PET-MAD-S 1.6 (machine-learned potential) gives neutral Al on the Ga site (site 1 of 2) in Ga2AlP3 in P3m1 (pure-element reservoirs, 54-atom supercell) a defect formation energy of -0.42 eV.
MACE-MPA-0 (machine-learned potential) predicts that Ni5Cu in Cm has a V/N of 11.1 A^3/atom.
PBEsol+D3(BJ) predicts that an InAl2As3(010) slab in Imm2 (film thickness 18.7 Å) has a VBM depth below vacuum of 5.13 eV.
LDA predicts that the (001) facet of AgTcO4 (silver pertechnetate) in I41/a (film thickness 11.1 Å) has a VBM depth below vacuum of 7.09 eV.
PET-MAD-S 1.6 (machine-learned potential) gives CsPbCl3 in Amm2 a V/N of 35.6 A^3/atom. In the lab, CsPbCl3 (Pm-3m) shows a volume of 35.22 Å³/atom (diffraction).
PBEsol+D3 predicts that a neutral Cl vacancy in CaFCl in P4/nmm (under +0.75% of biaxial strain in the (001) plane, 24-atom cell) has a max. atomic spin moment m_s of 0.156 μB.
r2SCAN gives a PtNi2Si6(11-20) slab in P-3m1 (film thickness 3.9 Å) an electronic DOS in a window of about ±0.2 eV centered on the Fermi energy of 0.335 states/eV per atom.
PBEsol gives a Bi3SbSeTe5(010) slab in Cm (film thickness 6.5 Å) a γ_surf of 0.41 J/m2.
PET-OMat-S (machine-learned potential) gives FeCoB in Ima2 a V/N of 8.9 A^3/atom.
PET-MAD-S 1.6 (machine-learned potential) predicts that Hf2TiVSi8 in Cm has a bulk modulus B of 136 GPa.
MS2 gives Ga2AlAs3 in Imm2 (remark: doubtful: it includes the strain energy of another functional's geometry) a ΔE_f of -0.43 eV per atom.
PBEsol gives substitutional Li on the Cd site in MgCdSSe in P3m1 (substitution level 1/9) an energy of substitution of 0.44 eV.
PBEsol predicts that galena (lead sulfide) in Fm-3m has a ΔE_f of -0.56 eV per atom. When it is measured, the formation enthalpy is -100 kJ/mol (298 K).
PBE+D3 predicts that Sb substituting for Se (site 2 of 3) in In3GaSe3S in P3m1 (1 in 12) (remark: doubtful: it includes the strain energy of another functional's geometry) has an energy of substitution of 1.60 eV.
PBEsol predicts that a CsGaS2-mC16(001) slab in C2/c (film thickness 5.5 Å) has a CBM depth below vacuum of 1.65 eV.
r2SCAN gives MoW2O9 in P-3m1 (remark: doubtful) an electron effective mass m* of 0.25 mₑ.